[DFT-PBEsol] Cd3InGaSnO8 (space group Cm) (remark: doubtful: it includes the strain energy of another functional's geometry): mixing enthalpy with respect to Cm Cd3Ga2SnO8 and Cm Cd3In2SnO8 = -8.876 meV atom⁻¹
[DFT-PBE] NiFe (space group R-3m): net magnetization = 1.6 μB per atom; vs measured: NiFe (alloy, Fm-3m): saturation moment per atom = 1.64 μB (magnetic induction)
[DFT-PBEsol] ScAl3O6 (space group R3), neutral Al vacancy (site 3 of 3), 40-atom cell: calculated largest gap near E_F = 4.697 eV, calculated energy gap between occupied and unoccupied states = 0.000 eV
[LAK] scheelite-type YAsO4 (space group I41/a), (001) surface, 11.1 Å film (remark: doubtful: it includes the strain energy of another functional's geometry): surface energy = 1.0 J m-2
[DFT-PBE] PdTiMoS6 (space group Cm), sheet, 1 layer (remark: doubtful: it includes the strain energy of another functional's geometry): E_form = -0.7 eV/atom
[PBE+D3(BJ)] orthorhombic tridymite (SiO2) (space group C222_1), (110) facet, 4.4 Å film: IP = 8.3 eV; vs measured: SiO2 (amorphous): ionisation energy = 9.4 eV
[optB86b-vdW] beta-ThNi2P2(100) surface, 10.2 Å film (remark: doubtful: it includes the strain energy of another functional's geometry): surface energy = 1.5 J m-2
[DFT-HSE06] rhombohedral YSc2In2N5 (space group R3m), neutral Y-on-Sc antisite (site 2 of 2), 30-atom cell: calculated largest gap near E_F = 1.784 eV, calculated energy gap between occupied and unoccupied states = 1.784 eV
[DFT-PBEsol] cubic ThSc3As4 (space group Pm-3m), Sr substituting for Th, 1 in 4: density of states N(E) averaged over approximately E_F ± 0.4 eV = 0.218 states/eV per atom
[DFT-PBE] trigonal TiTaAlC(10-10) surface (space group P-3m1), 10.7 Å film: work function Φ = 3.9 eV
[PBE+D3(BJ)] trigonal TiSn2S2Se4 (space group P3m1): a = 3.671 angstrom, lattice constant c = 17.69 angstrom
[DFT-r2SCAN] orthorhombic AgCu2Sn(001) surface (space group Cmcm), 8.8 Å film: work function Φ = 4.5 eV
[rVV10] monoclinic Te5Se (space group C2): E_form = 0.0 eV/atom
[MACE-MPA-0 (machine-learned potential)] Ta2O5 (space group C2/m), (001) surface, 6.9 Å film: surface energy = 0.4 J m-2
[DFT-PBE] NbW6 (space group C2/m), (110) surface, 8.8 Å film: work function Φ = 4.6 eV
[SevenNet-l3i5 (machine-learned potential)] ceria (CeO2) (space group Fm-3m), neutral vacancy on the Ce sublattice, 24-atom cell, Ce-rich: formation energy E_f = 16.6 eV